[DFT-PBEsol] ferroelectric lithium metatantalate: atomic volume = 10.5 Å³ per atom [lab value: volume 10.56 Å³/atom (diffraction)]
[DFT-PBEsol] NbC2 in P6/mmm: atomic volume = 8.7 Å³ per atom
[DFT (LDA)] GaAl2P2Sb in P3m1, +2% uniaxial strain along [0001]: atomic volume = 22.7 Å³ per atom
[DFT (LDA)] chalcopyrite lithium gallium ditelluride, at 1 GPa: atomic volume = 27.4 Å³ per atom
[DFT (LDA)] AlBP2 in R3m, +2% uniaxial strain along [11-20]: atomic volume = 15.9 Å³ per atom
[DFT-PBEsol] lanthanum carbide La2C in R-3m: atomic volume = 26.6 Å³ per atom
[DFT-PBEsol] hafnium ruthenium palladium silicide HfRuPdSi2 in I-4m2: atomic volume = 15.1 Å³ per atom
[DFT-r2SCAN] SiOs in Pm-3m: atomic volume = 12.7 Å³ per atom [lab value: SiOs (P213): volume 13.22 Å³/atom (diffraction)]